Formula & Space group & Case & lab value & Method & Remark & Volume [Å³/atom] \\
\hline
hexagonal ditungsten trinitride & - & - & - & vdW-DF-cx & - & 11.2 \\
ordered Hg0.25Zn0.75S0.5Te0.5 & R3m & - & - & hybrid DFT (HSE06) & - & 25.7 \\
GeHfO7SiSn & P1 & - & - & DFT (r2SCAN) & - & 13.1 \\
HfNa2O6W & R-3 & - & - & hybrid DFT (HSE06) & - & 12.0 \\
AgAuSe2 & C2/m & - & - & vdW-DF & doubtful: it relaxed to a cell whose proportions differ from the given one's by over 8% & 26.6 \\
PtSeTe & P3m1 & - & - & rVV10 & - & 23.9 \\
NbW2 & Cmmm & - & - & MACE-MPA-0 (machine-learned potential) & - & 16.7 \\
As2CuIn3Se2 & P-4m2 & - & - & DFT (LDA) & - & 25.3 \\
ordered In0.8Ga0.2P0.6Sb0.4 & R3m & -0.8% biaxial strain in the (11-20) plane & - & SOGGA & - & 27.2 \\
yttrium sulfofluoride & P-6m2 & - & YSF (P63/mmc): volume 19.75 Å³/atom (diffraction) & LAK & - & 17.3 \\
Ba2ZrTiN4 & P4mm & +2.4% biaxial strain in the (001) plane & - & MACE-MPA-0 (machine-learned potential) & - & 18.1 \\
AgHgPSe4 & Pc & - & - & DFT (LDA) & - & 23.4 \\
hcp elemental ruthenium & P6_3/mmc & -1.5% uniaxial strain along [0001] & unstrained Ru (P63/mmc): volume 13.55 Å³/atom (diffraction) & GFN1-xTB (tight binding) & - & 13.9 \\
C3SiTaTi & Imm2 & - & - & SevenNet-l3i5 (machine-learned potential) & - & 10.2 \\
InMgNiPd & F-43m & - & - & SOGGA11 & - & 16.7 \\
Ag2Br3Cl2Cs3 & I4/mmm & +1% uniaxial strain along [110] & - & DFT-PBEsol & - & 35.7 \\